First-principles data

According to hybrid DFT (HSE06), BaMnOS (#11) (biaxially strained by +2% in the (010) plane) has an a of 4.171 Å, a b of 6.117 Å, a lattice constant c of 6.927 Å, a theoretical density of 4.735 g cm⁻³, a mean nearest-neighbour distance of 2.349 Å and a shortest Mn–neighbor distance in the first coordination shell of 1.986 Å.
According to PET-MAD-S 1.6 (machine-learned potential), Al₂AsGa₂Sb₃ (#156) (biaxially strained by -1% in the (112̄0) plane) has a mean atomic volume of 27.4 Å^3/atom.
According to DFT (PBEsol), Cl₆Cs₂KRh (#225) has a low-frequency dielectric constant of 7.5.
According to PET-OMAD-S (machine-learned potential), Cd₂PbS₂Se (#8) has a mean atomic volume of 28.7 Å^3/atom.
Measurements on O2Si (P3221) find a highest zone-centre phonon of 1157 cm⁻¹ (1.5 K, infrared reflectivity fit). According to DFT (r2SCAN), quartz (O₂Si) (#154) (remark: without LO-TO splitting) has a highest optical phonon frequency at Γ of 1163 cm⁻¹.
According to SOGGA, Ge₄Sn (#74) (biaxially strained by +1.2% in the (100) plane) has a computed E_g of 0.00 eV.
According to LDA+SOC, Al₃Ru₄Si (#47) (remark: doubtful: it includes the strain energy of another functional's geometry) has a ΔH_f of -0.68 eV per atom.
At the mBJ level, Ba₂N₄TiZr (#82) shows a directionally averaged hole effective mass (harmonic mean) of 0.878 m₀.